Simulation summary

## Ga4NPAs2 [No. 25], C_N defect, substitution level 1/4
PBEsol results
density of states N(E) averaged over approximately E_F ± 0.4 eV: 0.183 states/eV per atom

## HgZn3S4 [Pm], As substituting for S (site 3 of 4), 1 in 16
HSE06 results
remark: doubtful: the run may have ended in a false, metastable or unconverged electronic or spin state
calculated largest gap near E_F: 1.859 eV

## La4Ni3CO7 [No. 5], middle pair
r2SCAN results
density of states N(E) averaged over approximately E_F ± 0.4 eV: 0.131 states/eV per atom
spin polarization near the Fermi level: -12.79 %
M_tot per cell: 7.704 μ_B
highest spin magnetic moment among all atomic sites: 0.922 μ_B

## ilmenite-type ZnGeO3, Nb_Zn defect, substitution level 1/8
HSE06 results
remark: doubtful: the moment doesn't fit the electron count, so bands are partly filled on this k-mesh
calculated largest gap near E_F: 4.040 eV
calculated energy gap between occupied and unoccupied states: 0.000 eV
M_tot per cell: 2.75 μ_B
highest spin magnetic moment among all atomic sites: 1.975 μ_B

## NiAs-type TiSe, vanadium-on-titanium substitution, substitution level 1/18
PET-MAD-S 1.6 (machine-learned potential) results
substitutional energy: 1.35 eV

## ZrSiO4 [I41/amd], Ta substituting for Zr, 1 in 8
RS-DDH results
calculated largest gap near E_F: 4.242 eV
calculated energy gap between occupied and unoccupied states: 2.982 eV
M_tot per cell: 1 μ_B
highest spin magnetic moment among all atomic sites: 0.779 μ_B
experimental value: undoped ZrSiO4 (I41/amd): band gap 7.1 eV (estimate from synchrotron-excited luminescence spectra)

## plutonium chloride PuCl3 [No. 176], (0001) facet, d_slab = 8.3 Å
r2SCAN results
remark: doubtful
density of states N(E) averaged over approximately E_F ± 0.2 eV: 1.262 states/eV per atom
spin polarization near the Fermi level: 100 %

## Zr-In-Al compound Zr2InAl [No. 119]
r2SCAN results
density of states N(E) averaged over approximately E_F ± 0.2 eV: 0.496 states/eV per atom
average band velocity magnitude at E_F: 3.243 10⁵ m/s

## Ti2Fe2CoIrIn2 [No. 115]
r2SCAN results
cell volume per atom: 14.2 Å³/atom

## ilmenite-type MgSnO3 [R-3]
SevenNet-0 (machine-learned potential) results
Voigt–Reuss–Hill shear modulus: 64.01 GPa
Young's modulus E in the Hill approximation: 166.3 GPa
elastic tensor component C11: 255.3 GPa
elastic tensor component C12: 113.2 GPa
elastic tensor component C13: 81.55 GPa
elastic tensor component C33: 196.9 GPa

## HfPt4Se9Te [No. 156], neutral v_Se defect (site 1 of 9), relative to the pure elements, supercell of 45 atoms
rVV10 results
defect formation enthalpy ΔH_f: 1.70 eV

## Y-Ir-In compound Y2IrIn [No. 123]
PBEsol results
bulk elastic modulus: 85 GPa